DFT results

Calculations on Sb substituting for Cd (site 2 of 2) in Cd3HgTe4 (space group I-42m) (1 in 15) with r2SCAN yield a calculated widest DOS gap near the Fermi level E_F of 0.769 eV and a calculated energy separation between the highest filled and lowest empty states of 0.000 eV. When Cd0.75Hg0.25Te (alloy, F-43m) is measured, the optical gap is 1.15 eV (film, electrodeposited as x = 0.72, annealed at 300 C with Hg loss, optical absorption).
Calculations on a neutral O vacancy in CaH2O2 (space group P-3m1) (45-atom cell) with HISS yield a calculated widest DOS gap near the Fermi level E_F of 6.450 eV and a calculated energy separation between the highest filled and lowest empty states of 6.450 eV.
With HSE06, we obtain for the point defect Sn_{In} in InPbCsCl6 (space group No. 149) (Sn doping level: 16.7%) a calculated widest DOS gap near the Fermi level E_F of 1.801 eV, a calculated energy separation between the highest filled and lowest empty states of 1.071 eV, a net spin magnetization integrated over the cell of 1 μ_B and a max. atomic spin moment m_s of 0.312 μ_B.
With HSE06, we obtain for the point defect Br_{Te} in GaZn2CuTe4 (space group No. 121) (substituted fraction x = 1/16) a calculated widest DOS gap near the Fermi level E_F of 0.994 eV and a calculated energy separation between the highest filled and lowest empty states of 0.000 eV.
Calculations on a neutral Hg-on-Zn antisite (site 1 of 5) in HgZn5Se6 (space group P1) (24-atom cell) with r2SCAN+D3(BJ)-ATM yield a calculated widest DOS gap near the Fermi level E_F of 1.103 eV and a calculated energy separation between the highest filled and lowest empty states of 1.103 eV.
With LDA, we obtain for the neutral point defect V_{Cd} in Cd4AsSe2I (space group No. 121) (supercell of 32 atoms) a calculated widest DOS gap near the Fermi level E_F of 0.340 eV and a calculated energy separation between the highest filled and lowest empty states of 0.000 eV.
With r2SCANh, we obtain for Ta2SrBa3O9 (space group No. 164) a calculated widest DOS gap near the Fermi level E_F of 4.828 eV and a calculated energy separation between the highest filled and lowest empty states of 4.828 eV.
With HSE06, we obtain for the neutral point defect Sb_{As} (site 1 of 4) in Al3In4As4Sb3 (space group No. 44) (supercell of 28 atoms) a calculated widest DOS gap near the Fermi level E_F of 0.829 eV and a calculated energy separation between the highest filled and lowest empty states of 0.829 eV.
Calculations on 24R-SiC with MVS yield a calculated widest DOS gap near the Fermi level E_F of 2.227 eV and a calculated energy separation between the highest filled and lowest empty states of 2.227 eV. Measurements on SiC (R3m) find a band gap of 2.73 eV (24-layer polytype, optical).
Calculations on Cu substituting for Ni in ilmenite NiTiO3 (space group R-3) (12.5% Cu) with HSE06 (remark: not the ground state; doubtful: the cells may be in different spin or electronic states, so their differences needn't come from the stated change) yield a calculated widest DOS gap near the Fermi level E_F of 2.926 eV and a calculated energy separation between the highest filled and lowest empty states of 2.926 eV.
Calculations on Ga substituting for Sn (next to 2 Ge and 2 Si) in Sn2Ge5Si9 (space group P1) (1 in 4) with HSE06 yield a calculated widest DOS gap near the Fermi level E_F of 0.329 eV and a calculated energy separation between the highest filled and lowest empty states of 0.000 eV.
Calculations on AsOF (space group No. 14) with HSE06+D3(BJ) yield a calculated widest DOS gap near the Fermi level E_F of 5.354 eV and a calculated energy separation between the highest filled and lowest empty states of 5.354 eV.
With B1WC, we obtain for the point defect Ba_{Rb} in NiRb2Br5 (space group No. 107) (substituted fraction x = 1/8) (remark: doubtful) a calculated widest DOS gap near the Fermi level E_F of 0.716 eV and a calculated energy separation between the highest filled and lowest empty states of 0.716 eV.
With HISS, we obtain for the point defect Nb_{Cd} in CdCu2SiSe4 (space group No. 31) (substituted fraction x = 1/4) (remark: doubtful) a calculated widest DOS gap near the Fermi level E_F of 0.961 eV.
Calculations on double perovskite ZrLa2MgO6 with HSE06 yield a calculated widest DOS gap near the Fermi level E_F of 5.961 eV and a calculated energy separation between the highest filled and lowest empty states of 5.961 eV.
Calculations on the point defect Sb_{Te} (site 2 of 3) in ordered ZnS0.25Te0.75 (space group No. 160) (substituted fraction x = 1/12) with PBEsol (remark: doubtful: the moment doesn't fit the electron count, so bands are partly filled on this k-mesh) yield a calculated widest DOS gap near the Fermi level E_F of 0.223 eV and a calculated energy separation between the highest filled and lowest empty states of 0.000 eV.